Simulation summary

formula; symmetry; case; theory; result; lab value
HgF₄; Cmce; -; r²SCAN; mean atomic volume 15 Å3/atom; -
Zn₃NiO₄; Pm-3m; -; r²SCAN+U; "largest atomic magnetic moment 1.67 Bohr magnetons; saturation magnetic polarisation Js 0.00 T; min(E_non-FM) − EFM -112 meV per magnetic atom"; -
ZrW₂O₆; P4₂/mnm; -; r²SCAN; bulk modulus 246 GPa; -
MoBO4; I41/amd; -; r²SCAN; "ρ 5.35 g/cm^3; signed distance to the hull of all other phases (positive above) 81 meV per atom; crystal binding energy relative to isolated atoms 6.07 eV atom⁻¹"; -
UMnC₂; Pnma; anion: C; r²SCAN+rVV10; hydrolysis energy (forming CH₄) -3.28 eV per H₂O; -
t-HfO₂; -; -; PBE0; formation enthalpy -3.6 eV atom⁻¹; HfO2 (monoclinic, P21/c): formation enthalpy = -1144.7 kJ/mol (298 K)
CsCoO₂; Pna2₁; -; r²SCAN+U; "ρ 5.14 g/cm^3; signed distance to the hull of all other phases (positive above) 24 meV per atom"; -
NaPtAs; Pnma; -; r²SCAN; mean atomic volume 18 Å3/atom; -
paralaurionite (Pb(OH)Cl); -; -; HSE; theoretical VBM–CBM gap 3.8 eV; -
Sr2CoIrO6; C2/m; -; r²SCAN; mean atomic volume 12 Å3/atom; -
OsGe; P2₁3; spin-unpolarized; r²SCAN; theoretical VBM–CBM gap 0.4 eV; -
Ba2CuO3; Immm; -; r²SCAN+rVV10; net magnetization 0.0 μB/atom; -
TlCl; P63/mmc; -; r²SCAN; "ρ 6.00 g/cm^3; signed distance to the hull of all other phases (positive above) 16 meV per atom; crystal binding energy relative to isolated atoms 2.85 eV atom⁻¹"; "TlCl (CsCl type (B2), Pm-3m): density = 7 g/cm³; TlCl (Pm-3m): cohesive energy = 121.7 kcal/mol, or 2.639 eV per atom"
KLaPt₂O₆; P312; -; r²SCAN+rVV10; mean atomic volume 17 Å3/atom; -
Ni(CN)₂; Fmm2; -; r²SCAN; net magnetization 0.0 μB/atom; -
AlCr(BO₃)₂; R-3; -; HSE; electronic band gap at the HSE06 level 4.97 eV; -
CuInSnS₄; Imma; -; HSE; theoretical minimum direct band gap 1.53 eV; CuInSnS4 (I-4): band gap = 1.4 eV (nanostructure, UV-vis absorption)
Ca₃La₃Lu₃Ir; P6₃/mmc; -; r²SCAN; "largest atomic magnetic moment 0.37 Bohr magnetons; saturation magnetic polarisation Js 0.00 T; magnitude of the spin polarisation P at the Fermi energy 0.0 %; min(E_non-FM) − EFM -5 meV per magnetic atom"; -
KCrCl₃; C2/c; -; r²SCAN+U; ρ 2.66 g/cm^3; -
Na₂CdCl₄; Pbam; -; r²SCAN; "ρ 3.02 g/cm^3; signed distance to the hull of all other phases (positive above) 5 meV per atom; crystal binding energy relative to isolated atoms 2.99 eV atom⁻¹"; -
ScZrF₆; R-3m; -; r²SCAN; net magnetization 0.0 μB/atom; -
HgSnF₈; Cmmm; -; r²SCAN+rVV10; mean atomic volume 14 Å3/atom; -
Cs₃InCl₆; F-43m; -; r²SCAN; "shear modulus G 6 GPa; tensile modulus 17 GPa"; -
K₁₅Gd₂Bi₃; P-3m1; -; r²SCAN; net magnetization 0.7 μB/atom; -
Rb₂PbCl₂F₄; I4/mmm; -; r²SCAN; mean atomic volume 27 Å3/atom; -
C14 Laves phase TiFe₂; -; -; r²SCAN; bulk modulus 146 GPa; bulk modulus = 193 GPa (powder, energy-dispersive XRD in diamond anvil cell)
NaLaMn2O6; R32; -; r²SCAN+U; mean atomic volume 11 Å3/atom; -
RbSnIBr₂; P4/mbm; -; r²SCAN+rVV10; formation enthalpy -1.2 eV atom⁻¹; -
KNa(BF₄)₂; R32; -; a fit to the RPA's screening (on r²SCAN's bands); inverse screening radius 1.47 Å⁻¹; -
Mn₂Ni₄CuAl; I4/mmm; -; r²SCAN; net magnetization 1.2 μB/atom; -
LaTcO₂N; P2₁2₁2₁; -; r²SCAN; net magnetization 0.0 μB/atom; -
Y₃Ni₃AsP₂; P-62m; -; GGA-PBE; formation enthalpy -1.0 eV atom⁻¹; -